As2LaMn2 (#139); DFT-PBE; maximum atomic magnetic moment μ_max 3.10 Bohr magnetons; μ_0M_s 0.00 T; magnitude of the spin polarisation of the Fermi-level density of states 0.0 %; energy of the lowest non-ferromagnetic order relative to the ferromagnetic state -17 meV per magnetic atom
delafossite AgCrO2 (R-3m); r2SCAN+U; shear modulus 50 GPa; Young's modulus 136 GPa
CaCo2B2 (P6222); DFT-r2SCAN; total magnetic moment per atom 0.00 Bohr magnetons per atom
KTlCl4 (I41/a); DFT-r2SCAN; bulk modulus K 14 GPa
NaB3O5 (P21); DFT-r2SCAN; formation energy -2.52 eV per atom [lab value: Na2B6O10 (phase not stated): formation enthalpy = -1094.7 kcal/mol (polycrystal, 298 K, solution calorimetry)]
double perovskite strontium yttrium ruthenate; DFT-r2SCAN; theoretical band gap 1.10 eV
lithium metatitanate (#71); DD-r2SCANH; theoretical band gap 4.32 eV
I2Mg2Se (#72); DFT-HSE06; theoretical band gap 3.07 eV
chromous iodide (#141); r2SCAN+rVV10; maximum atomic magnetic moment μ_max 3.69 Bohr magnetons; μ_0M_s 0.00 T; energy of the lowest non-ferromagnetic order relative to the ferromagnetic state -10 meV per magnetic atom [lab value: CrI2 (Cmc21): ordered moment = 2.95 μB (for Cr, 8 K, time-of-flight neutron powder diffraction)]
NbReF8 (Cmmm); DFT-r2SCAN; volumetric mass density 5.54 g/cc; energy relative to the most stable decomposition products 151 meV per atom; cohesive energy 4.81 eV per atom
ScNiC2 (P4/nmm); DFT-r2SCAN; shear modulus 100 GPa; Young's modulus 257 GPa
LuO8RbW2 (#15); r2SCANh; theoretical band gap 4.86 eV
Al3Co4Fe (#229); DFT-r2SCAN; volume per atom 11.3 Å^3/atom
SiN2 (Pa-3); DFT-HSE06; theoretical minimum vertical gap between the valence and conduction bands 7.32 eV
AgKSe (#129); DFT-PBEsol; volumetric mass density 4.99 g/cc [lab value: density = 4.84 g/cm³ (PbFCl type, X-ray density, X-ray diffraction)]
CuSb2U (#11); r2SCAN+rVV10; volumetric mass density 9.86 g/cc; energy relative to the most stable decomposition products -3 meV per atom; cohesive energy 4.38 eV per atom; N(E_F) 0.44 per eV per atom